{"formula": "caesium bismuth bromide perovskite", "case": "+1.5% (0001) biaxial strain", "xc": "HSE", "computed bandgap energy [eV]": 3.30, "measured": "unstrained Cs3Bi2Br9 (trigonal layered perovskite derivative, P-3m1): optical gap = 2.6 eV (powder, UV-vis diffuse reflectance)"}
{"formula": "TaW2MoP4", "sg": "P3m1", "xc": "PBEsol+DMFT", "computed bandgap energy [eV]": 0.00}
{"formula": "CaYZn4", "sg": "Immm", "xc": "LDA", "computed bandgap energy [eV]": 0.00}
{"formula": "ordered Hf0.5Ti0.5Se2", "sg": "P21", "xc": "B1WC", "computed bandgap energy [eV]": 0.88}
{"formula": "NbMo2", "sg": "Cmmm", "case": "on the lattice of WMo2", "xc": "AM05", "computed bandgap energy [eV]": 0.00}
{"formula": "ZrRuAl2", "sg": "F-43m", "xc": "GGA-PBEsol", "computed bandgap energy [eV]": 0.31}
{"formula": "ordered In0.75Ga0.25Te0.25Se0.5S0.25", "sg": "Pm", "xc": "DSH", "computed bandgap energy [eV]": 1.69}
{"formula": "RbGaGeBr6", "sg": "P312", "xc": "TPSSh", "computed bandgap energy [eV]": 2.75}
{"formula": "ordered In0.6Al0.4Sb0.4As0.6", "sg": "R3m", "xc": "r²SCAN0+SOC", "computed bandgap energy [eV]": 0.85}
{"formula": "ZrSnO4", "sg": "I-4m2", "xc": "LDA", "computed bandgap energy [eV]": 3.16}
{"formula": "ordered Sn0.4Si0.4Ge0.2", "sg": "R3m", "case": "-1.6% [0001] uniaxial strain", "xc": "LAK", "remark": "doubtful: so small a gap may close between the k-points", "computed bandgap energy [eV]": 0.02}
{"formula": "ZrSn2Te6", "sg": "C2/m", "xc": "HISS", "computed bandgap energy [eV]": 0.00}
{"formula": "CuGeAs2", "sg": "I-42d", "xc": "r²SCAN", "computed bandgap energy [eV]": 0.00}
{"formula": "ordered MgS0.5Te0.5", "sg": "P3m1", "xc": "LDA", "computed bandgap energy [eV]": 1.42}
{"formula": "ordered In0.5Ga0.5S0.75Se0.25", "sg": "Cm", "case": "+3% (100) biaxial strain", "xc": "HSE06+D3(BJ)", "computed bandgap energy [eV]": 1.18}
{"formula": "τ-manganese aluminum", "sg": "P4/mmm", "case": "-1% [100] uniaxial strain", "xc": "r²SCAN", "computed bandgap energy [eV]": 0.00}